First-principles data

| Formula | Space group | System | Functional | Remark | Result | experiment |
|---|---|---|---|---|---|---|
| W2Mo2STe7 | Pm | neutral Te vacancy (site 6 of 7), 24-atom cell, from the pure elements | rev-vdW-DF2 | - | defect formation enthalpy ΔH$_{f}$ 2.6 eV | - |
| NbW$_{6}$ | C2/m | - | PET-OMat-S (machine-learned potential) | - | lowest optical phonon frequency at Γ (imaginary shown as negative) 98.25 cm-1 | - |
| GaInPSb(11$\bar{2}$0) slab | R3m | 4.2-Å-thick slab | GGA-PBEsol | - | E$_{surf}$ 0.5 J/m2 | - |
| Fe$_{3}$Sn | Fm$\bar{3}$m | - | SCAN | doubtful: it includes the strain energy of another functional's geometry | formation enthalpy 0.1 eV atom⁻¹ | - |
| ferroelectric orthorhombic HfO$_{2}$(100) slab | - | 7.8-Å-thick slab | RPBE | - | electron affinity χ 2.9 eV | HfO2 (phase not stated): electron affinity = 2.7 eV |
| corundum V2O3 | R-3c | - | PBEsol+U | doubtful: the result may owe much to the strain of another method's geometry | spin polarization P close to the Fermi level 100 %; largest atomic spin magnetic moment 1.940 μB | ordered moment = 1.2 μB (for V) |
| 4H-SiC | P6$_{3}$mc | - | GGA-PBE | - | calculated largest gap near E$_{F}$ 2.228 eV; calculated electronic gap between occupied and empty levels 2.228 eV | band gap = 3.26 eV (4H, 300 K) |
| InGa$_{2}$PAs$_{2}$(11$\bar{2}$0) slab | P3m1 | 6.2-Å-thick slab | r²SCAN | - | E$_{surf}$ 0.7 J/m2 | - |
| CdZnS$_{2}$ | - | thin (11$\bar{2}$0)-oriented layer, slab thickness of about 8 Å, indexed in the ordered cell, S atoms nearest the surface replaced with Se | HSE06@PBE | - | calculated E$_{g}$^dir 3.127 eV | - |
| 2H-MoSe$_{2}$ | - | ε$_{biaxial}$ = +3%, strain plane (0001) | PBE+D3(BJ) | - | calculated largest gap near E$_{F}$ 0.649 eV; calculated electronic gap between occupied and empty levels 0.649 eV | unstrained MoSe2 (P63/mmc): band gap = 1.11 eV |
| Pt(001) slab | - | 9.9-Å-thick slab | SevenNet-l3i5 (machine-learned potential) | - | E$_{surf}$ 1.6 J/m2 | Pt (Fm-3m): mean surface energy = 2.28 J/m² (polycrystal) |
| Hf$_{4}$CN | Cmmm | - | LDA | - | volume per atom 15 Å³ per atom | - |
| alpha-Zr | P63/mmc | (10-11) surface, 9.9 Å film | GGA-PBE | - | E$_{surf}$ 1.6 J/m2 | Zr (α (hcp), P63/mmc): mean surface energy = 1.9 J/m² |
| Ga$_{5}$P$_{2}$As$_{3}$ | Imm2 | - | GGA-PBEsol | - | lowest optical phonon frequency at Γ (imaginary shown as negative) 64.40 cm-1 | - |
| ZrSn2Se6 | - | sheet | HSE03 | - | calculated electronic band gap 0.8 eV | - |
| ScAlN$_{2}$(010) slab | Cm | 15.4-Å-thick slab | GGA-PBEsol | - | ionization potential (IP) 4.0 eV | - |
| GeSi15 | Cm | neutral Si vacancy (site 14 of 15), 48-atom cell | PW91 | doubtful | total spin moment per cell 0.461 μB; largest atomic spin magnetic moment 0.098 μB | - |
| ScIrSi$_{3}$(100) slab | I4mm | 8.1-Å-thick slab | PW91 | - | electronic density of states near the Fermi level (within about 0.2 eV) 0.406 states/eV per atom | - |
| layered LiCoO2 | R-3m | - | r2SCANh | - | calculated largest gap near E$_{F}$ 3.390 eV; calculated electronic gap between occupied and empty levels 3.390 eV | - |
| Si(001) slab | - | H-passivated thin film, t = 13.7 Å | optB86b-vdW | - | electron affinity χ 4.0 eV | - |
| zinc-blende GaP | F-43m | (110) surface, 5.8 Å film | PBE0@PBE | - | calculated electronic band gap 1.7 eV | bulk GaP (zincblende, F-43m): band gap = 2.25 eV (300 K) |
| Al$_{4}$SbAs$_{3}$ | P$\bar{4}$3m | - | GFN1-xTB (tight binding) | - | volume per atom 23 Å³ per atom | - |
| WC(001) slab | Cmcm | 8.9-Å-thick slab | GGA-PBE | - | work function Φ 4.6 eV | WC (P-6m2): work function = 3.7 eV |
| t-ZrO$_{2}$(100) slab | - | 9.1-Å-thick slab | revTPSS | - | calculated E$_{g}$^dir 3.187 eV | ZrO2 (tetragonal, P42/nmc): smallest direct gap = 5.87 eV (film, nanostructure, 5 nm layers in Al2O3 nanolaminate, Al2O3 absorption subtracted, optical transmission and reflection) |